SevenNet-0 (machine-learned potential) run on Cu2PtTi (space group Cmcm, #63) finished: shear modulus (Hill average) = 20.78 GPa, Young's modulus (Hill average) = 59.28 GPa, Poisson's ratio (Hill average) = 0.426, longitudinal speed of sound in a polycrystal = 3.827 km/s, transverse speed of sound in a polycrystal = 1.373 km/s, elastic Debye temperature = 193.0 K
DFT-r2SCAN run on Sn2AuAg2 (space group P3m1, #156) finished: density = 9.756 g/cm³, mean distance to the nearest neighbour = 2.813 Å, lattice constant a = 4.611 Å, lattice constant c = 6.010 Å, mean distance from the Ag site to its 11 nearest neighbours = 3.055 Å
DFT-r2SCAN run on niobium oxyphosphate (space group P4/nmm, #129), ε_biax = -0.8% in the (100) plane finished: energy relative to the unstrained cell = 1.238 meV/atom, mean in-plane stress, positive in tension = -2.090 GPa
r2SCAN+rVV10 run on Al3PtNb2 (space group P63/mmc, #194) finished: formation energy = -0.78 eV/atom
mBEEF run on NbCo2Si2 (space group I4/mmm, #139), ε_biax = +1.6% in the (100) plane finished: volume = 12.5 Å³/atom
DSH run on PbSiS4 (space group I-4, #82), with the lattice vectors of GeSiS4 finished: computed band gap = 2.02 eV
DFT-PBEsol run on SnAl2MgO6 (space group R3, #146), ε_biax = +1% in the (0001) plane finished: energy relative to the unstrained cell = 2.728 meV/atom, mean in-plane stress, positive in tension = 4.417 GPa
SG4 run on Zn2La3 (space group Immm, #71) (remark: without LO-TO splitting) finished: highest zone-center phonon frequency = 155 cm-1
r2SCAN+rVV10 run on Pt (space group Fm-3m), +2% uniaxial strain along [111] finished: volume = 15.3 Å³/atom; vs experiment: unstrained Pt (Fm-3m): volume 15.09 Å³/atom (diffraction)
r2SCAN+SOC run on GaIn3P3Sb (space group Cm) finished: formation energy = -0.26 eV/atom
DFT-r2SCAN run on Ca3Se2Te (space group P-3m1, #164), at p = 2 GPa finished: change in volume = -3.821 %
DFT-PBEsol run on ZnCdMg2O4 (space group P-4m2, #115) finished: elastic constant C33 = 138.4 GPa, elastic constant C44 = 52.51 GPa, Poisson's ratio (Hill average) = 0.371, longitudinal speed of sound in a polycrystal = 5.951 km/s, transverse speed of sound in a polycrystal = 2.694 km/s, elastic Debye temperature = 386.6 K
DFT (LDA) run on AgBaSO (space group Pmmm, #47) (remark: doubtful: the cell and its end members may not have kept one structure) finished: energy of mixing from BaAgO2 and BaAgS2 in the P4/mmm structure = 204.3 meV/atom
DFT-PBEsol run on Hf3SrBaO8 (space group Cm, #8) finished: volume = 15.5 Å³/atom
DFT-HSE06 run on calcium gallate (space group Cmcm, #63) finished: computed band gap = 4.36 eV
DFT-r2SCAN run on MgTl2SnS4 (space group I-42m) finished: formation energy = -0.80 eV/atom
TPSSh run on chalcopyrite silver indium sulfide (space group I-42d, #122) finished: computed band gap = 1.21 eV; vs experiment: band gap 1.87 eV (300 K)
DFT-r2SCAN run on MgTa2O6 (space group P42/mnm), -1.5% biaxial strain in the (001) plane finished: lattice constant a = 4.653 Å, lattice constant c = 9.279 Å, density = 7.970 g/cm³, mean distance to the nearest neighbour = 1.981 Å, shortest distance from O to its first shell of neighbours = 1.968 Å, longest distance from O to its first shell of neighbours = 2.096 Å; vs experiment: unstrained MgTa2O6 (trirutile, P42/mnm): a = 4.719, c = 9.2 Å
DFT-HSE06 run on Cd5S2Se3 (space group R3m, #160), ε_biax = +1% in the (0001) plane finished: computed band gap = 1.54 eV
DFT-PBEsol run on RhTiLiGe (space group F-43m, #216) finished: lowest optical phonon at the zone centre (negative if imaginary) = 201.2 cm⁻¹, mean electronic relative permittivity = 19.90, long-wavelength refractive index (mean over directions) = 4.461, birefringence (extraordinary less ordinary index) = 0.000
DFT-HSE06 run on Mg2Hg3SeTe4 (space group R3m), on the lattice of Mg2Hg3STe4 finished: computed band gap = 0.48 eV
DFT-r2SCAN run on alpha-Rh2As finished: elastic constant C44 = 56.31 GPa, Poisson's ratio (Hill average) = 0.333, longitudinal speed of sound in a polycrystal = 5.589 km/s, transverse speed of sound in a polycrystal = 2.799 km/s, elastic Debye temperature = 375.6 K
MACE-MPA-0 (machine-learned potential) run on In2AgCa3 (space group P4/mmm, #123) finished: elastic constant C44 = 26.73 GPa, Poisson's ratio (Hill average) = 0.253, longitudinal speed of sound in a polycrystal = 3.499 km/s, transverse speed of sound in a polycrystal = 2.011 km/s, elastic Debye temperature = 219.2 K
MS0 run on K4BrCl3 (space group Imm2) finished: energy of mixing from KCl and KBr in the P63/mmc structure = 4.103 meV/atom